MgZr4Cu(1 1 0) surface [P4/mmm], 8.8-Å-thick slab; HSE06; work function: 3.5 eV
SrYCuSe3(0 1 0) surface [P21/m], 8.1-Å-thick slab; PBEsol; computed smallest direct gap: 1.599 eV
La5Cu4P4O4Cl2 [I4/mmm], neutral Cl-on-Cu antisite, 38-atom cell, from the pure elements; PBEsol (remark: doubtful: the cell, or its vacuum, may be too small for this result); formation energy: 1.0 eV
CaAg2S2(11-20) surface [P-3m1], 10.3-Å-thick slab; PBEsol; ionization potential: 4.7 eV
Sr2GeAs2 [P21/c]; r2SCAN; hole mass (harmonic mean over directions): 0.973 m_e; median energy of the optical transitions: 3.293 eV
B2 ScIr(1 1 0) surface, 9.0-Å-thick slab; LDA (remark: doubtful); work function: 4.1 eV
3R-gallium(II) selenide; optB88-vdW; computed widest gap near the Fermi level: 0.850 eV; computed gap between filled and empty levels: 0.850 eV [experimental value: band gap = 2.0 eV]
SrMnRhGe2(1 0 0) surface [I-4m2], 6.2-Å-thick slab; SevenNet-l3i5 (machine-learned potential); surface energy: 0.9 J/m2
W3Ru [Pm-3n], Nb substituting for W, 1 in 24; r²SCAN+SOC; density of states within about 0.4 eV of the Fermi level: 0.888 states/eV per atom
hafnium molybdate [P-3m1], sheet, thickness of 2 layers; LAK; hole mass (harmonic mean over directions): 4.790 m_e
Rb2HgGeSe4(1 0 0) surface [I-4], 11.6-Å-thick slab; PBEsol; surface energy: 0.2 J/m2
Cd2Mg2SSe3 [Cm]; HSE06; volume: 27 Å³/atom
MgYScAl(1 1 0) surface [F-43m], 7.5-Å-thick slab; HSE06; work function: 3.9 eV
ZnMoN2 [P63/mmc]; r2SCAN; electron effective mass: 0.53 m_e
NiCo2Te4 [I41/amd], neutral vacancy on the Co sublattice, simulation box of 28 atoms; r2SCAN; mean outward shift of the defect site's first shell of neighbours: 0.048 Å; largest shift of a host atom: 0.054 Å
ScAl2N3 [P-6m2], neutral vacancy on the N sublattice (next to 3 Al and 2 Sc), simulation box of 48 atoms; r2SCAN; mean outward shift of the defect site's first shell of neighbours: 0.013 Å; largest shift of a host atom: 0.080 Å
Sc3Al3WO12 [R3], neutral vacancy on the Al sublattice, 38-atom host supercell, chemical potentials taken from the elemental phases; HSE06 (remark: doubtful: it includes the strain energy of another functional's geometry); formation energy: 10.0 eV
Hf5Ru6Sn [Immm]; optB88-vdW; computed band gap: 0.0 eV
Sr2CaAg2Al7 [C2/m]; PBEsol; density of states within about 0.4 eV of the Fermi level: 0.410 states/eV per atom
Pd7ZnAs2Te2 [I4/mmm], Bi-on-As substitution, substituted fraction x = 1/4; MACE-MPA-0 (machine-learned potential); substitution energy: 0.6 eV
TiCr2 [Fd-3m], Ca-on-Cr substitution, substituted fraction x = 1/16; HSE06; density of states within about 0.4 eV of the Fermi level: 0.634 states/eV per atom
AgAlTe2 [I-42d]; HSE06; density: 5.262 g/cm³; mean distance to the nearest neighbour: 2.674 Å; lattice constant a: 6.379 Å; lattice constant c: 12.10 Å; mean distance from Ag to its 4 nearest neighbours: 2.806 Å [experimental value: a = 6.29, c = 11.83 Å (chalcopyrite)]
BaSrNiF6 [P3m1]; DD-PBE0; magnetic moment: 0.2 μB/atom
MoAl5 [P6322], In-on-Al substitution (site 2 of 3), substituted fraction x = 1/30; r2SCAN; lattice constant a: 4.899 Å; lattice constant c: 8.856 Å; mean distance from the doped site to its 12 nearest neighbours: 2.836 Å; change in volume per atom: 1.351 %
MgPbSn2Te4 [P2/m]; r2SCAN; lattice constant a: 7.718 Å; lattice constant b: 4.479 Å; lattice constant c: 7.771 Å
La5Ag2Sb [I4/mcm]; PBEsol; density of states within about 0.4 eV of the Fermi level: 1.311 states/eV per atom
Cd2Zn3S2Se3 [Cm], neutral vacancy on the Zn sublattice (next to 3 S and 1 Se), simulation box of 30 atoms; OFR2 (remark: doubtful: the moment doesn't fit the electron count, so bands are partly filled on this k-mesh); net spin moment of the cell: 0.861 μB; largest spin moment on one atom: 0.118 μB
Hf2ZrNbN4 [P4/mmm], neutral Nb on the Zr site, simulation box of 32 atoms; r2SCAN; mean outward shift of the defect site's first shell of neighbours: 0.003 Å; largest shift of a host atom: 0.032 Å
InSb5Se4Te5 [Cm], sheet, thickness of 2 layers; r²SCAN+rVV10; computed band gap: 0.5 eV
beta-bismuth orthoniobate, Mo-on-Bi substitution (6-fold site), substituted fraction x = 1/4; PBEsol; substitution energy: 0.6 eV
OsO2Cl2 [I4/mmm], sheet, thickness of 3 layers; HSE06+D3(BJ); computed band gap: 0.0 eV
potassium tetrahydroborate(0 0 1) surface [P42/nmc], 16.3-Å-thick slab; PBEsol+D3(BJ); ionization potential: 6.6 eV